Computed values

cuprite (Cu₂O) by DFT-r2SCAN → volume 12.8 Å³ per atom [experiment: volume 12.97 Å³/atom (diffraction)]
La₂LuAlO₆ [R3̄] by SevenNet-l3i5 (machine-learned potential) (remark: doubtful: the cell is unstable against strain in DFT) → elastic constant C44 51.79 GPa, Poisson's ratio (Hill average) 0.329, longitudinal speed of sound in a polycrystal 5.702 km/s, transverse speed of sound in a polycrystal 2.876 km/s, elastic Debye temperature 409.2 K
Zr₂GeSiO₈ [I4̄] by DFT-PBEsol → lowest optical phonon at the zone centre (negative if imaginary) 159.4 cm⁻¹, mean electronic relative permittivity 4.758, long-wavelength refractive index (mean over directions) 2.181, birefringence (extraordinary less ordinary index) -0.037
ordered Hf₀.₅Zr₀.₅O₂ [I4₁/a] by WC (remark: doubtful: it includes the strain energy of another functional's geometry) → energy relative to the Pc structure 15.77 meV/atom
In₄Bi₃Sb [P4̄3m] by r2SCAN+D3(BJ)-ATM → longitudinal speed of sound in a polycrystal 3.036 km/s, transverse speed of sound in a polycrystal 1.590 km/s, elastic Debye temperature 158.6 K
BiPbGeTaO₆ [F4̄3m] by WC → formation energy -1.50 eV per atom
CaZrMn₄Si₄ [C2/m] by DFT-PBEsol → mean distance from the Zr site to its 16 nearest neighbours 3.040 Å
rock salt ZnO, -3% biaxial strain parallel to (110), zero out-of-plane strain by HSE06@PBE → calculated band gap 2.75 eV [experiment: unstrained ZnO (P63mc): band gap 3.2 eV (300 K)]
In3V3N8 [Pm], +2.4% biaxial strain in the (001) plane by DFT (LDA) → mean electron effective mass 1.16 electron masses
Pd [Fm3̄m] by SevenNet-0 (machine-learned potential) → shear modulus (Hill average) 44.51 GPa, Young's modulus (Hill average) 122.5 GPa, elastic constant C11 192.3 GPa, elastic constant C12 150.1 GPa, elastic constant C44 72.92 GPa, Poisson's ratio (Hill average) 0.376 [experiment: shear modulus 48.3 GPa, Young's modulus 121 GPa, C11 224 GPa (single crystal, 298 K), C12 177.1 GPa (single crystal, 293 K, ultrasonic), C44 71.7 GPa (fcc, 298 K), Poisson's ratio 0.394 (fcc)]
GaAlPSb [R3m], (101̄0) plane strained biaxially by +3% by PET-OMat-S (machine-learned potential) (remark: without LO-TO splitting) → highest zone-center phonon frequency 358 cm⁻¹
Te₂P₂O₉ [Cc], uniaxial [100] strain of +0.5% by DFT-PBEsol → volume 13.3 Å³ per atom [experiment: unstrained Te2P2O9 (Cc): volume 13.21 Å³/atom (298 K, diffraction)]
ScGa2AlO6 [R3], -1% uniaxial strain along [11-20] by MACE-MPA-0 (machine-learned potential) → volume 10.1 Å³ per atom
ordered In₀.₅Ga₀.₅S, two-dimensional crystal by HSEsol → calculated smallest direct gap 2.742 eV
CsCdClI₂ [Pmmm] by PET-OMat-S (machine-learned potential) → shear modulus (Hill average) 8.13 GPa, Young's modulus (Hill average) 21.24 GPa, Poisson's ratio (Hill average) 0.306, longitudinal speed of sound in a polycrystal 2.535 km/s, transverse speed of sound in a polycrystal 1.341 km/s, elastic Debye temperature 131.3 K
Ba₂NbTiO₆ [P4/mmm], (110) plane strained biaxially by +1% by PET-OMAD-S (machine-learned potential) → energy relative to the unstrained cell 2.734 meV/atom, mean in-plane stress, positive in tension 3.299 GPa